Calculated properties

CrPtSe4 (P2/m, No. 10)
functional: DFT (r2SCAN)
net spin moment: 0.4 μ_B/atom

ordered Cd0.5Zn0.5Se0.5Te0.5 (Pmm2, No. 25), -2.4% biaxial strain in the (100) plane
functional: DFT-PBE
lowest zone-centre optic mode frequency (negative when imaginary): 43.18 1/cm

ordered In0.5Al1.5O3 (R3, No. 146), +2% biaxial strain in the (0001) plane
functional: HSE06@PBE
calculated minimum vertical band gap: 5.150 eV

ordered Sn0.25Si0.75 (P3m1, No. 156), at 2 GPa
functional: DFT-PBEsol
atomic volume: 23 Å3/atom

CoNi2RuSi8 (P2/m, No. 10)
functional: DFT-PBE
density of electronic states g(E) within roughly 0.4 eV on either side of the Fermi level: 0.252 states/eV per atom

La2O6ScTi (P4/mmm, No. 123), at 4 GPa
functional: DFT-PBE
atomic volume: 13 Å3/atom

Li2NiAlO4 (C2/m)
functional: DFT-PBEsol
E_form: -2.1 eV atom⁻¹

CoFe (Pm-3m, No. 221)
functional: MACE-MPA-0 (machine-learned potential)
atomic volume: 12 Å3/atom
measured: volume = 11.66 Å³/atom (diffraction)

Ca2O6TiV (P4/mmm, No. 123)
functional: DFT-PBE
remark: doubtful: it includes the strain energy of another functional's geometry
E_form: -2.9 eV atom⁻¹

Al4Ba (I4/mmm, No. 139)
functional: DFT-PBEsol
atomic volume: 23 Å3/atom

HfOSTi (P3m1, No. 156)
functional: DFT-PBEsol
E_form: -1.9 eV atom⁻¹

N2TaV (P3m1, No. 156)
functional: PW91
density of electronic states g(E) within roughly 0.2 eV on either side of the Fermi level: 0.412 states/eV per atom
mean Fermi velocity ⟨v_F⟩: 2.609 10⁵ m/s

Li2O11Ta4 (R-3c, No. 167)
functional: HSE06@PBE
calculated minimum vertical band gap: 5.470 eV

Ba3N4O9Si6 (P3, No. 143), +3% biaxial strain in the (0001) plane
functional: DFT-PBEsol
atomic volume: 15 Å3/atom

Sn2CGe (Pmm2)
functional: PBEsol+D3
calculated bandgap energy: 0.0 eV

NbO8Ta2Ti (Imm2, No. 44)
functional: DFT-PBE
net spin moment: 0.1 μ_B/atom

IrO3P (P4mm, No. 99), at 5 GPa
functional: DFT-PBEsol
atomic volume: 12 Å3/atom

Ce3HfO8 (P4/mmm, No. 123)
functional: DFT-PBE
E_form: -3.4 eV atom⁻¹

RhSc (Pm-3m, No. 221), on the lattice of YRh
functional: DFT-PBEsol
Poisson's ratio (Voigt–Reuss–Hill average): 0.282
aggregate compressional wave velocity V_P: 4.098 km/s
polycrystalline shear wave velocity: 2.256 km/s
elastic-constant Debye temperature T_D: 279.0 K
measured: unstrained RhSc (CsCl type, Pm-3m): Debye temperature = 409 K (calorimetric, extrapolated to 0 K)

ordered Cs0.5Na0.5Cl (Cmcm, No. 63)
functional: DFT-PBE
atomic volume: 32 Å3/atom

WGe2 (I4/mmm)
functional: DFT (LDA)
atomic volume: 15 Å3/atom

3C-CSi (F-43m, No. 216), -1% uniaxial strain along [001]
functional: MACE-MPA-0 (machine-learned potential)
remark: without LO-TO splitting
highest phonon wavenumber at q = 0 (without LO–TO splitting): 748 1/cm
measured: unstrained CSi (3C (zinc blende), F-43m): highest zone-centre phonon = 797.5 cm⁻¹ (292 K, FTIR reflectance)

BiPSiZn (R3m, No. 160), at 2 GPa
functional: DFT-PBE
remark: doubtful: the k-mesh, or the interpolation on it, may be too coarse
electronic DOS g(E_F): 0.626 states/eV per atom
mean Fermi velocity ⟨v_F⟩: 5.280 10⁵ m/s

Al3AsPSb (P3m1, No. 156), +0.75% shear strain between [0001] and [11-20]
functional: DFT (r2SCAN)
calculated minimum vertical band gap: 1.137 eV